- C1 Ge1 Sn2 (space group R3m): PBE+D3 atomic volume 20.5 Å^3/atom
- Pb2SnSe3 (space group Pmmm), at 4.5 GPa: DFT (PBEsol) atomic volume 23.2 Å^3/atom
- Hg2CdTe3 (space group Imm2): DFT (PBE) atomic volume 36.7 Å^3/atom
- Hf1 Si4 Ti1 W2 (space group Pmm2): DFT (r2SCAN) atomic volume 15.5 Å^3/atom
- ordered Ga₀.₅Al₀.₅N (space group R3m): DFT (r2SCAN) atomic volume 10.9 Å^3/atom
- Al1 Ga1 In2 O6 (space group P6̄m2): DFT (PBE) atomic volume 11.6 Å^3/atom
- C1 N2 Ta3 (space group Amm2): DFT (PBE) atomic volume 11.6 Å^3/atom
- Co1 Fe1 Mn2 P2 (space group Pmc2₁): DFT (PBE) atomic volume 11.3 Å^3/atom
- C3 Si7 (space group Imm2): DFT (PBE) atomic volume 13.7 Å^3/atom
- CaCdO2 (space group P4/mmm), +2.4% biaxial strain in the (001) plane: PET-OMAD-S (machine-learned potential) atomic volume 13.6 Å^3/atom
- manganese telluride (space group P6₃/mmc), (112̄0) in-plane biaxial strain of +0.5%: MACE-MPA-0 (machine-learned potential) atomic volume 24.1 Å^3/atom [experiment: unstrained MnTe (Fm-3m): volume = 26.73 Å³/atom (diffraction)]
- TiO2 (space group P3221), +0.8% biaxial strain in the (0001) plane: Buckingham (force field) atomic volume 21.5 Å^3/atom [experiment: unstrained TiO2 (P42/mnm): volume = 10.39 Å³/atom (diffraction)]
- carbon (space group Fd3̄m), under 1.5 GPa pressure: PET-OMAD-S (machine-learned potential) atomic volume 5.6 Å^3/atom [experiment: C (Fd-3m) at ambient pressure: volume = 5.67 Å³/atom (293 K, diffraction)]
- As1 Ga1 Ni2 (space group Pmc2₁), (001) in-plane biaxial strain of -1%: MACE-MPA-0 (machine-learned potential) atomic volume 13.7 Å^3/atom
- B2 nickel monosilicide: SevenNet-0 (machine-learned potential) atomic volume 11.6 Å^3/atom [experiment: NiSi (Pnma): volume = 12.09 Å³/atom (diffraction)]
- Cd1 Co3 O4 (space group P4̄m2): DFT (PBE) (remark: not the ground state) atomic volume 12.7 Å^3/atom
- ordered Mg₀.₅Cd₀.₅S (space group R3m): DFT (PBE) atomic volume 24.9 Å^3/atom
- Cd1 Se3 Zn2 (space group P3m1), +1% uniaxial strain parallel to [112̄0]: DFT (r2SCAN) atomic volume 24.8 Å^3/atom
- scandium tantalate (space group Cmc2₁), under 15 GPa pressure: DFT (PBEsol) atomic volume 11.2 Å^3/atom
- KAsF6 (space group R-3): DFT (LDA) atomic volume 12.2 Å^3/atom [experiment: volume = 14.17 Å³/atom (291 K, diffraction)]
- CsNiCl3 (space group R-3m): DFT (PBEsol) atomic volume 24.7 Å^3/atom [experiment: CsNiCl3 (P63/mmc): volume = 25.93 Å³/atom (100 K, diffraction)]
- Li4AgInSn2 (space group R-3m), -1.5% uniaxial strain along [11-20]: PET-OMat-S (machine-learned potential) atomic volume 18.6 Å^3/atom
- Au1 In2 (space group Fm3̄m): MACE-MPA-0 (machine-learned potential) atomic volume 25.0 Å^3/atom [experiment: volume = 22.91 Å³/atom (diffraction)]
- hexagonal CsMgCl3 (space group P63/mmc), -3% biaxial strain in the (0001) plane: PET-OMAD-S (machine-learned potential) atomic volume 26.1 Å^3/atom
- Co6 Ge6 In1 (space group P6/mmm): DFT (PBE) atomic volume 13.6 Å^3/atom
- Al1 Cu2 In1 O4 (space group Imm2), (100) in-plane biaxial strain of -3%: SevenNet-l3i5+D3(BJ) (machine-learned potential) atomic volume 11.5 Å^3/atom
- Ta1 W2 (space group Fmmm), (001) in-plane biaxial strain of -0.75%: DFT (PBE) atomic volume 16.6 Å^3/atom
- ferroelectric lithium niobate, (0001) in-plane biaxial strain of -1.5%: MACE-MPA-0 (machine-learned potential) atomic volume 10.9 Å^3/atom [experiment: unstrained LiNbO3 (R3c): volume = 10.62 Å³/atom (diffraction)]
- Cd6SSe3Te2 (space group C2/m): PET-MAD-S 1.6 (machine-learned potential) atomic volume 24.4 Å^3/atom
- hcp cobalt: MACE-MPA-0 (machine-learned potential) atomic volume 10.9 Å^3/atom [experiment: volume = 11.07 Å³/atom (diffraction)]
- rock-salt lead telluride (space group Fm3̄m), (001) in-plane biaxial strain of +2%: DFT (PBEsol) atomic volume 34.7 Å^3/atom [experiment: unstrained PbTe (Fm-3m): volume = 33.61 Å³/atom (298 K, diffraction)]
- 1T-Li₂MnO₂, +1% uniaxial strain parallel to [0001]: DFT (PBEsol) atomic volume 9.1 Å^3/atom [experiment: unstrained Li2MnO2 (P-3m1): volume = 9.38 Å³/atom (diffraction)]